Calculated properties

formula & space group & system & theory & atomic volume [Å3/atom] & measured \\
\hline
rock-salt BN & - & - & PBEsol & 5 & BN (F-43m): volume = 5.91 Å³/atom (diffraction) \\
Ni4Sn5Ge3 & P-43m & +2.4% uniaxial strain along [001] & rMS-RPBEl & 19 & - \\
InVF$_{3}$ & Pm$\bar{3}$m, No. 221 & - & r²SCAN & 15 & - \\
HgZn$_{2}$S$_{3}$ & I2$_{1}$2$_{1}$2$_{1}$, No. 24 & - & PBEsol & 19 & - \\
Mg$_{2}$SiO$_{4}$ & Cmc2$_{1}$, No. 36 & - & HSE06 & 9 & Mg2SiO4 (Pnma): volume = 10.31 Å³/atom (77 K, diffraction) \\
HfSeTe & P3m1, No. 156 & at 1.5 gigapascals & rVV10 & 27 & - \\
omega-phase Ti & - & -0.75% [0001] uniaxial strain & optB88-vdW & 17 & unstrained Ti (P63/mmc): volume = 17.66 Å³/atom (diffraction) \\
2H-WS$_{2}$ & P6$_{3}$/mmc, No. 194 & +1% [1$\bar{1}$00] uniaxial strain & optB86b-vdW & 18 & unstrained WS2 (P63/mmc): volume = 17.68 Å³/atom (diffraction) \\